Al$_2$GaNP$_2$ (#156), under biaxial strain of -0.75% in the (0001) plane by r²SCAN => volume 16.7 Å³/atom
layered α-AlLiO$_2$, at p = 1.5 GPa by GGA-PBEsol => volume 8.0 Å³/atom; vs expt.: AlLiO2 (P41212) at ambient pressure: volume 10.52 Å³/atom (diffraction)
δ′-NNb (#194), under biaxial strain of +2.4% in the (0001) plane by AM05 => volume 10.7 Å³/atom; vs expt.: unstrained NNb (P63/mmc): volume 10.55 Å³/atom (diffraction)
AlAsNSc (#156) by MACE-MPA-0 (machine-learned potential) => volume 18.3 Å³/atom
β-BMo by PET-OMat-S (machine-learned potential) => volume 10.4 Å³/atom; vs expt.: BMo (I41/amd): volume 10.23 Å³/atom (diffraction)
C$_2$TaZr (#123) by GGA-PBE => volume 11.9 Å³/atom
rocksalt BrCs (#225) by GGA-PBE => volume 50.5 Å³/atom
AlGaO$_3$ (#160), under biaxial strain of -0.5% in the (0001) plane by PET-OMat-S+D3(BJ) (machine-learned potential) => volume 10.4 Å³/atom
BGaSb$_2$ (#115) by PET-OMAD-S (machine-learned potential) => volume 22.7 Å³/atom
Sr2CaN2 (I4/mmm) by GGA-PBEsol => volume 21.6 Å³/atom
C$_2$MoTi (#166) by GGA-PBEsol => volume 10.0 Å³/atom
β-CuPd, at p = 20 GPa by CHGNet 0.3.0 (machine-learned potential) => volume 12.4 Å³/atom; vs expt.: CuPd (Pm-3m) at ambient pressure: volume 13.34 Å³/atom (diffraction)
wurtzite AlN (P63mc) by PET-MAD-S 1.6 (machine-learned potential) => volume 10.4 Å³/atom; vs expt.: volume 10.43 Å³/atom (diffraction)
zinc-blende BeSe (F-43m), at 8 GPa by PET-OMAD-S (machine-learned potential) => volume 15.5 Å³/atom
ClH$_3$K$_4$ (#221) by GGA-PBEsol => volume 25.3 Å³/atom
Ga$_2$NP (#156) by GGA-PBE => volume 16.5 Å³/atom